Cu6GeGa (space group #25) by SevenNet-l3i5 (machine-learned potential) => volume 12.7 A^3/atom
SnSiO4 (space group #65), under biaxial strain of -3% in the (001) plane by PET-OMat-S (machine-learned potential) => volume 9.8 A^3/atom
ZnSiSe3 (space group R3c) by MACE-MPA-0 (machine-learned potential) => volume 21.3 A^3/atom
TaSTe (space group #216) by DFT (PBE) => volume 25.0 A^3/atom
InGa3Se4 (space group P3m1) by SevenNet-0+D3(BJ) (machine-learned potential) => volume 26.0 A^3/atom
Hf3Nb3Al2C4 (space group P3m1), at 8 GPa by DFT (r2SCAN) => volume 13.7 A^3/atom
GaBSb2 (space group #115) by DFT (PBE) => volume 24.1 A^3/atom
Hf3CN2 (space group #71) by PET-OMat-S (machine-learned potential) => volume 12.0 A^3/atom
CoPtCu (space group #156), under biaxial strain of +1.6% in the (0001) plane by EAM (force field) => volume 12.6 A^3/atom
TaPtSi (space group #216) by MACE-MPA-0 (machine-learned potential) => volume 17.6 A^3/atom
cubic PbZrO3 (space group #221) by MS2 => volume 14.2 A^3/atom; vs experimental value: PbZrO3 (Pbam): volume 14.25 Å³/atom (300 K, diffraction)
AuH4CoO4 (space group P-1) by rVV10 => volume 10.0 A^3/atom
MoReS2Se2 (space group #156) by PBE+D3(BJ) => volume 18.2 A^3/atom
K (space group Fm-3m) by PET-OMAD-S (machine-learned potential) => volume 71.1 A^3/atom; vs experimental value: K (Im-3m): volume 72.23 Å³/atom (78 K, diffraction)
MnFePt3Ni3 (space group P4mm) by DFT (PBEsol) => volume 12.7 A^3/atom
cubic BN by DFT (LDA) => volume 5.8 A^3/atom; vs experimental value: volume 5.91 Å³/atom (diffraction)